Calculated properties

At the MACE-MPA-0 (machine-learned potential) level, BaPbZr2O6 (Pmm2) shows a G_VRH of 64.74 GPa and a VRH Young's modulus of 167.8 GPa.
According to DFT-PBEsol, BaSbBr (Fdd2) (remark: doubtful) has a G_VRH of 6.22 GPa, a VRH Young's modulus of 17.36 GPa, a Poisson's ratio from the Hill-averaged bulk and shear moduli of 0.395, a polycrystalline longitudinal elastic wave velocity v_l of 2.682 km s⁻¹, a polycrystalline transverse sound velocity of 1.119 km s⁻¹ and a Debye temperature Θ_D from the average sound velocity of 112.3 K.
At the DFT (LDA) level, Li2BiAsO6 (R3) shows a G_VRH of 43.49 GPa, a VRH Young's modulus of 112.1 GPa, a frequency of the highest optical mode at Γ in the computed cell of 625.4 cm-1 and a Poisson's ratio from the Hill-averaged bulk and shear moduli of 0.289.
According to MACE-MPA-0+D3(BJ) (machine-learned potential), NbOBrI (C2) has a G_VRH of 11.40 GPa, a VRH Young's modulus of 28.77 GPa and a Poisson's ratio from the Hill-averaged bulk and shear moduli of 0.262.
At the SevenNet-l3i5 (machine-learned potential) level, TiV3Co3PdSi4 (Pm) shows a G_VRH of 62.15 GPa, a VRH Young's modulus of 167.8 GPa, a frequency of the highest optical mode at Γ in the computed cell of 412.1 cm-1, a ΔE_mix vs. Pm TiV3Co4Si4 and Pm TiV3Pd4Si4 of 11.97 meV per atom, a Poisson's ratio from the Hill-averaged bulk and shear moduli of 0.350 and a polycrystalline longitudinal elastic wave velocity v_l of 6.486 km s⁻¹.
At the PET-OMat-S (machine-learned potential) level, Hf2Nb4B5 (C2) shows a G_VRH of 119.3 GPa, a VRH Young's modulus of 295.2 GPa and a frequency of the highest optical mode at Γ in the computed cell of 652.0 cm-1.
At the DFT-PBEsol level, GaAlNP (P3m1) (remark: doubtful) shows a G_VRH of 54.54 GPa, a VRH Young's modulus of 140.5 GPa, a c11 of 170.6 GPa, a c12 of 76.03 GPa, a c13 of 61.09 GPa and a c33 of 267.9 GPa.
At the PET-OMAD-S+D3(BJ) (machine-learned potential) level, MgZnBr4 (C2/m) shows a G_VRH of 15.03 GPa, a VRH Young's modulus of 37.91 GPa and a Poisson's ratio from the Hill-averaged bulk and shear moduli of 0.261.
At the MACE-MPA-0 (machine-learned potential) level, CsRbSe3 (Cmc21) shows a G_VRH of 4.33 GPa, a VRH Young's modulus of 11.43 GPa, a frequency of the highest optical mode at Γ in the computed cell of 232.3 cm-1, a ΔE_mix vs. Cmc21 Rb2Se3 and Cmc21 Cs2Se3 of 7.183 meV per atom, a Poisson's ratio from the Hill-averaged bulk and shear moduli of 0.321 and a polycrystalline longitudinal elastic wave velocity v_l of 2.059 km s⁻¹.
According to PET-OMat-S (machine-learned potential), Hf3TiSi8 (C222) has a G_VRH of 89.45 GPa, a VRH Young's modulus of 218.8 GPa, a frequency of the highest optical mode at Γ in the computed cell of 368.7 cm-1 and a ΔE_mix vs. Fddd TiSi2 and Fddd HfSi2 of 15.25 meV per atom.
According to MEAM (force field), face-centered cubic platinum has a G_VRH of 66.23 GPa, a VRH Young's modulus of 184.6 GPa, a c11 of 358.6 GPa, a c12 of 254.6 GPa and a c44 of 77.83 GPa. In the lab, it shows a shear modulus of 60.8 GPa (fcc (A1)), a Young's modulus of 168 GPa (fcc), a C11 of 347 GPa (cubic, single crystal, 298 K), a C12 of 250.7 GPa (single crystal, 300 K) and a C44 of 76.5 GPa (fcc).
According to PET-OMAD-S (machine-learned potential), Y9ScIn2N12 (C2/m) has a G_VRH of 105.7 GPa, a VRH Young's modulus of 261.5 GPa, a frequency of the highest optical mode at Γ in the computed cell of 576.3 cm-1, a ΔE_mix vs. R-3m Y3ScN4 and R-3m Y3InN4 of 6.111 meV per atom, a Poisson's ratio from the Hill-averaged bulk and shear moduli of 0.236 and a polycrystalline longitudinal elastic wave velocity v_l of 6.990 km s⁻¹.
At the PET-OMat-S (machine-learned potential) level, Sn3Si5 (Amm2) shows a G_VRH of 34.25 GPa, a VRH Young's modulus of 86.09 GPa, a Poisson's ratio from the Hill-averaged bulk and shear moduli of 0.257, an empirically estimated Vickers hardness of 5.172 GPa, a polycrystalline longitudinal elastic wave velocity v_l of 5.106 km s⁻¹ and a polycrystalline transverse sound velocity of 2.921 km s⁻¹.
According to MACE-MPA-0 (machine-learned potential), La4Sn2Pb (I-42d) has a G_VRH of 23.22 GPa, a VRH Young's modulus of 57.35 GPa, a frequency of the highest optical mode at Γ in the computed cell of 109.1 cm-1, a ΔE_mix vs. I-43d La4Pb3 and I-43d La4Sn3 of 0.134 meV per atom, a Poisson's ratio from the Hill-averaged bulk and shear moduli of 0.235 and a polycrystalline longitudinal elastic wave velocity v_l of 3.094 km s⁻¹.
According to PET-OMAD-S+D3(BJ) (machine-learned potential), Sn3S4Se2 (Cm) has a G_VRH of 23.72 GPa, a VRH Young's modulus of 60.12 GPa and a Poisson's ratio from the Hill-averaged bulk and shear moduli of 0.267.
At the PET-MAD-S 1.6 (machine-learned potential) level, Li3TlTeSe2 (P4/mmm) shows a G_VRH of 17.72 GPa, a VRH Young's modulus of 45.16 GPa, a frequency of the highest optical mode at Γ in the computed cell of 318.8 cm-1, a Poisson's ratio from the Hill-averaged bulk and shear moduli of 0.274, a polycrystalline longitudinal elastic wave velocity v_l of 3.541 km s⁻¹ and a polycrystalline transverse sound velocity of 1.975 km s⁻¹.
According to SevenNet-l3i5 (machine-learned potential), Ga2AlPAs2 (Cm) has a G_VRH of 32.96 GPa, a VRH Young's modulus of 84.95 GPa, a Poisson's ratio from the Hill-averaged bulk and shear moduli of 0.289, an empirically estimated Vickers hardness of 4.978 GPa, a polycrystalline longitudinal elastic wave velocity v_l of 5.109 km s⁻¹ and a polycrystalline transverse sound velocity of 2.785 km s⁻¹.
At the EAM (force field) level, Au (Fm-3m) shows a G_VRH of 27.53 GPa, a VRH Young's modulus of 78.29 GPa, a c11 of 186.5 GPa, a c12 of 157.5 GPa, a c44 of 42.20 GPa and a Poisson's ratio from the Hill-averaged bulk and shear moduli of 0.422. As measured, it has a shear modulus of 27 GPa, a Young's modulus of 81 GPa (fcc, 293 K), a C11 of 187 GPa (fcc, single crystal), a C12 of 162.98 GPa (single crystal, 296.5 K), a C44 of 45.4 GPa (single crystal, 0 K) and a Poisson's ratio of 0.424 (fcc (A1)).
According to PBE+D3(BJ), monoclinic gallium sesquisulfide has a G_VRH of 26.14 GPa, a VRH Young's modulus of 64.65 GPa, a Poisson's ratio from the Hill-averaged bulk and shear moduli of 0.236, a polycrystalline longitudinal elastic wave velocity v_l of 4.539 km s⁻¹, a polycrystalline transverse sound velocity of 2.667 km s⁻¹ and a Debye temperature Θ_D from the average sound velocity of 317.6 K.
According to PET-MAD-S 1.6 (machine-learned potential), TaNbAs2 (Imm2) has a G_VRH of 91.28 GPa, a VRH Young's modulus of 228.9 GPa, a Poisson's ratio from the Hill-averaged bulk and shear moduli of 0.254, a polycrystalline longitudinal elastic wave velocity v_l of 5.243 km s⁻¹, a polycrystalline transverse sound velocity of 3.011 km s⁻¹ and a Debye temperature Θ_D from the average sound velocity of 383.7 K.
According to PET-MAD-S 1.6 (machine-learned potential), Sn2Sc2Te5 (Cm) has a G_VRH of 23.25 GPa, a VRH Young's modulus of 57.51 GPa, a frequency of the highest optical mode at Γ in the computed cell of 207.7 cm-1, a Poisson's ratio from the Hill-averaged bulk and shear moduli of 0.237, a polycrystalline longitudinal elastic wave velocity v_l of 3.470 km s⁻¹ and a polycrystalline transverse sound velocity of 2.038 km s⁻¹.
At the MACE-MPA-0 (machine-learned potential) level, MnFeNi (P3m1) shows a G_VRH of 74.09 GPa, a VRH Young's modulus of 186.5 GPa, a c11 of 245.1 GPa, a c12 of 84.88 GPa, a c13 of 49.31 GPa and a c33 of 302.7 GPa. Measurements on MnFeNi (alloy, Fm-3m) find a shear modulus of 76.1 GPa (293 K).
According to Stillinger-Weber (force field), ZnHg3S2Te2 (P3m1) has a G_VRH of 18.58 GPa, a VRH Young's modulus of 50.14 GPa, a c11 of 77.02 GPa, a c12 of 43.15 GPa, a c13 of 42.05 GPa and a c33 of 91.91 GPa.
At the SevenNet-0 (machine-learned potential) level, Ti4NbN5 (R-3m) shows a G_VRH of 118.8 GPa, a VRH Young's modulus of 311.7 GPa, a c11 of 435.5 GPa, a c12 of 178.3 GPa, a c13 of 225.0 GPa and a c33 of 363.7 GPa.
According to PET-MAD-S 1.6 (machine-learned potential), Ru2Ir2CuAl3 (I-4m2) has a G_VRH of 108.8 GPa, a VRH Young's modulus of 279.5 GPa, a c11 of 375.4 GPa, a c12 of 113.6 GPa, a c13 of 161.7 GPa and a c33 of 319.2 GPa.
According to MACE-MPA-0+D3(BJ) (machine-learned potential), MgCdIn4O8 (F-43m) has a G_VRH of 49.62 GPa, a VRH Young's modulus of 132.3 GPa, a c11 of 176.5 GPa, a c12 of 109.5 GPa and a c44 of 64.55 GPa.
According to MACE-MPA-0 (machine-learned potential), Pb4SOSeTe (P2/m) has a G_VRH of 15.30 GPa, a VRH Young's modulus of 40.16 GPa, a frequency of the highest optical mode at Γ in the computed cell of 298.5 cm-1, a Poisson's ratio from the Hill-averaged bulk and shear moduli of 0.312, a polycrystalline longitudinal elastic wave velocity v_l of 2.656 km s⁻¹ and a polycrystalline transverse sound velocity of 1.388 km s⁻¹.
At the PET-OMAD-S (machine-learned potential) level, Sc3In2GaN6 (C2/m) shows a G_VRH of 103.3 GPa, a VRH Young's modulus of 263.3 GPa, a frequency of the highest optical mode at Γ in the computed cell of 615.4 cm-1, a ΔE_mix vs. R-3m ScInN2 and R-3m ScGaN2 of 19.52 meV per atom, a Poisson's ratio from the Hill-averaged bulk and shear moduli of 0.275 and a polycrystalline longitudinal elastic wave velocity v_l of 7.252 km s⁻¹.
According to PET-OMAD-S+D3(BJ) (machine-learned potential), ZnCd3S4 (P-43m) has a G_VRH of 19.93 GPa, a VRH Young's modulus of 54.52 GPa, a ΔE_mix vs. F-43m ZnS and F-43m CdS of 8.368 meV per atom, a Poisson's ratio from the Hill-averaged bulk and shear moduli of 0.368, a polycrystalline longitudinal elastic wave velocity v_l of 4.417 km s⁻¹ and a polycrystalline transverse sound velocity of 2.021 km s⁻¹.
At the PET-OMat-S (machine-learned potential) level, Ag2CuSn (Pmm2) shows a G_VRH of 19.57 GPa and a VRH Young's modulus of 54.33 GPa.
At the PET-OMat-S (machine-learned potential) level, Cd2ZnSeTe2 (Imm2) shows a G_VRH of 16.74 GPa, a VRH Young's modulus of 44.09 GPa, a Poisson's ratio from the Hill-averaged bulk and shear moduli of 0.317, a polycrystalline longitudinal elastic wave velocity v_l of 3.389 km s⁻¹, a polycrystalline transverse sound velocity of 1.755 km s⁻¹ and a Debye temperature Θ_D from the average sound velocity of 184.6 K.
At the MACE-MPA-0 (machine-learned potential) level, VW2Si6 (C2/m) shows a G_VRH of 169.6 GPa, a VRH Young's modulus of 417.4 GPa, a Poisson's ratio from the Hill-averaged bulk and shear moduli of 0.231, a polycrystalline longitudinal elastic wave velocity v_l of 7.714 km s⁻¹, a polycrystalline transverse sound velocity of 4.564 km s⁻¹ and a Debye temperature Θ_D from the average sound velocity of 635.1 K.